DFT results

Experimentally, BaTiO3 (R3m) has a bulk modulus of 124 GPa (rhombohedral perovskite, 175 K, high-pressure neutron powder diffraction).
Q: What does r²SCAN+rVV10 give for rhombohedral barium titanium oxide (space group R3m, #160)?
A: The bulk modulus K is 124 GPa.

Task: estimate the r²SCAN+rVV10 result for monoclinic Cu2Ga2SeS3 (space group C2, #5).
Answer: bulk modulus K 85 GPa

Q: What does r²SCAN+rVV10 give for K3LiFeH6 (space group R-3c)?
A: The bulk modulus K is 31 GPa.

Q: What does GGA-PBEsol give for Mo2Al3B2 (space group Cmmm)?
A: The bulk modulus K is 189 GPa.